We ran r2SCAN0 on α-K2Hg3Sn2S8 and found that its formation energy from the elements is -0.70 eV/atom.

When cubic CsPbCl3 [Pm-3m] is calculated with r2SCAN+D3, the formation energy from the elements is -1.81 eV/atom.

We ran DFT-LDA on triclinic copper tungstate and found that its formation energy from the elements is -1.87 eV/atom. Experiment gives CuWO4 (P-1) a formation enthalpy of -1105 kJ/mol (298 K).

When dwornikite (NiSO4·H2O) is calculated with GGA-PBE, the formation energy from the elements is -1.11 eV/atom.

When Nb2CAs MAX phase [P63/mmc, No. 194] is calculated with r2SCAN+rVV10, the formation energy from the elements is -0.78 eV/atom.

When defect chalcopyrite zinc gallium selenide is calculated with GGA-PBE, the formation energy from the elements is -0.64 eV/atom.

When dicobalt boride [I4/mcm, No. 140] is calculated with DFT-LDA, the formation energy from the elements is -0.33 eV/atom.

We ran revTPSS on iridium disulfide [Pnma, No. 62] and found that its formation energy from the elements is -0.32 eV/atom. Experimentally, it has a formation enthalpy of -138 kJ/mol.

When alpha-Bi2O2(SeO3) is calculated with HSE06, corrected for spin-orbit coupling, the formation energy from the elements is -0.95 eV/atom. As measured, it has a formation enthalpy of -959.49 kJ/mol (298.15 K, solution reaction calorimetry).

When Yb2Ti2O7 [Fd-3m] is calculated with B3LYP, the formation energy from the elements is -3.45 eV/atom.

We ran r2SCAN+D4 on corundum-type Mg4Ta2O9 [P-3c1, No. 165] and found that its formation energy from the elements is -3.14 eV/atom.

We ran PBE+D3 on gadolinium orthoferrite perovskite and found that its formation energy from the elements is -2.45 eV/atom. In experiments on it, the formation enthalpy is -1360 kJ/mol (298.15 K, solid-state electrochemical cells and DSC).